| Crystal | Space group | System | Theory | Remark | Highest zone-center phonon frequency [cm-1] | lab value |
|---|---|---|---|---|---|---|
| Sr4As2O | I4/mmm | - | SevenNet-l3i5 (machine-learned potential) | without LO-TO splitting | 326 | - |
| Si3Ge5 | P-43m | -1% biaxial strain in the (001) plane | GGA-PBE | without LO-TO splitting | 399 | - |
| LiFeP | P4/nmm | -1.5% uniaxial strain parallel to [001] | r2SCAN meta-GGA | without LO-TO splitting | 423 | - |
| ZnGaAlSe<sub>4</sub> | I-4 | at 1 GPa | GGA-PBEsol | without LO-TO splitting | 373 | - |
| t-tellurium | - | - | r2SCAN+D4 | without LO-TO splitting | 140 | highest zone-centre phonon 140 cm⁻¹ (trigonal, 300 K, Raman scattering) |
| KAg<sub>2</sub>BN<sub>2</sub> | I4/mmm | - | PET-OMat-S (machine-learned potential) | without LO-TO splitting | 1619 | - |
| hafnium nitride (HfN) | P6<sub>3</sub>/mmc | - | r2SCAN meta-GGA | without LO-TO splitting | 658 | - |
| NbRh<sub>3</sub> | Pm-3m | - | GGA-PBE | without LO-TO splitting | 209 | - |